Formula	Space group	Case	Theory	Remark	Result	expt.
trigonal Nb₆CN₅	P3̄m1, no. 164	-	mBEEF	-	density of states within about 0.4 eV of the Fermi level 0.410 states/eV per atom	-
cubic In₂Pt	Fm3̄m, no. 225	-2.4% isotropic strain within the (111) plane	DFT-LDA	-	lowest optical phonon at the zone centre (negative if imaginary) 147.4 cm⁻¹	-
orthorhombic Al₅TaTi₂	Pmm2, no. 25	-	GGA-PBEsol	without LO-TO splitting	highest zone-center phonon frequency 359 cm-1	-
orthorhombic Pb₃Mo₂Sb	Fmm2, no. 42	-	PET-OMat-S (machine-learned potential)	-	lowest optical phonon at the zone centre (negative if imaginary) 36.88 cm⁻¹	-
monoclinic GeCu₂O₄	C2/c, no. 15	[100] axis strained uniaxially by +2.4%	MACE-MPA-0+D3(BJ) (machine-learned potential)	-	lowest optical phonon at the zone centre (negative if imaginary) 105.2 cm⁻¹	-
CsKGeCl6	F-43m	-	GGA-PBEsol	-	theoretical band gap 1.97 eV	-
TiPtSi	P63mc	-	AM05	-	volume 14.9 Å³/atom	-
cubic ordered GaP₀.₈₇₅As₀.₁₂₅	F4̄3m, no. 216	-	DFT-LDA	doubtful: it includes the strain energy of another functional's geometry	formation energy -0.41 eV/atom	-
hexagonal CoRuTa	P6₃/mmc, no. 194	at 6 gigapascals	r²SCAN	-	lowest optical phonon at the zone centre (negative if imaginary) 95.67 cm⁻¹	-
rhombohedral ordered Sn₀.₃Ge₀.₆Si₀.₁	R3m, no. 160	-	r²SCAN	-	lowest optical phonon at the zone centre (negative if imaginary) 36.10 cm⁻¹	-
tetragonal WTi₃CN₃	P4/mmm, no. 123	-	SevenNet-l3i5 (machine-learned potential)	-	elastic constant C44 78.25 GPa; Poisson's ratio (Hill average) 0.328; longitudinal speed of sound in a polycrystal 7.453 km/s; transverse speed of sound in a polycrystal 3.770 km/s; elastic Debye temperature 586.6 K	-
orthorhombic H₂HgNCl	Pmma, no. 51	-	G0W0+BSE	-	binding energy of the lowest direct exciton 0.572 eV; refractive index at 589 nm with excitons 1.927	-
rhombohedral ordered In₀.₈Al₀.₂N	R3m, no. 160	-	GFN1-xTB (tight binding)	-	lowest optical phonon at the zone centre (negative if imaginary) 43.08 cm⁻¹	-
orthorhombic tantalum disilicide	Fddd, no. 70	-	GGA-PBEsol	-	volume 14.4 Å³/atom	TaSi2 (P6422): volume 14.47 Å³/atom (diffraction)
trigonal PtSnTiSe₆	P3m1, no. 156	+3.6% isotropic strain within the (0001) plane	r²SCAN+D3(BJ)	-	strain normal to the (0001) plane -4.162 %	-
cubic ZnAgYCa	F4̄3m, no. 216	-	GGA-PBEsol	-	Drude plasma energy (mean over directions) 4.552 eV; resistivity times mean free path, ρλ (mean over directions) 13.36 10⁻¹⁶ Ω m²; Poisson's ratio (Hill average) 0.287; longitudinal speed of sound in a polycrystal 4.123 km/s; transverse speed of sound in a polycrystal 2.253 km/s; elastic Debye temperature 263.6 K	-
trigonal Zn₃MgS₂Se₂	P3m1, no. 156	-	PET-OMAD-S (machine-learned potential)	-	lowest optical phonon at the zone centre (negative if imaginary) 40.93 cm⁻¹; mean lattice thermal conductivity at 300 K 10.76 W/(m K); lattice thermal conductivity across the c axis at 300 K 12.43 W/(m K); lattice thermal conductivity along the c axis at 300 K 7.427 W/(m K); mean lattice thermal conductivity at 300 K with a single isotope of each element 11.19 W/(m K)	-
ZrSn2S6	C2/m	-	rVV10	-	theoretical band gap 0.30 eV	-
monoclinic SnTi₂Ca₂SiO₁₀	C2, no. 5	-	HSE	-	lowest optical phonon at the zone centre (negative if imaginary) -177.8 cm⁻¹	-
CuAuSn	R-3m	on the lattice of CuInSn	r²SCAN+SOC	-	theoretical band gap 0.00 eV	-
SrScPt2Ga4	Amm2	-	OFR2	doubtful: it includes the strain energy of another functional's geometry	formation energy -0.76 eV/atom	-
monoclinic copper aluminum telluride	Pm, no. 6	-	PET-OMAD-S+D3(BJ) (machine-learned potential)	doubtful	shear modulus (Hill average) 22.12 GPa; Young's modulus (Hill average) 56.16 GPa; Poisson's ratio (Hill average) 0.269	-
spinel germanium(IV) nitride	-	at 5 gigapascals	MACE-MPA-0 (machine-learned potential)	-	volume 10.0 Å³/atom	-
hexagonal Mo₂VWS₈	P6̄m2, no. 187	lattice fixed to that of WHfMo₂S₈	HSE06+D3(BJ)	-	theoretical band gap 0.00 eV	-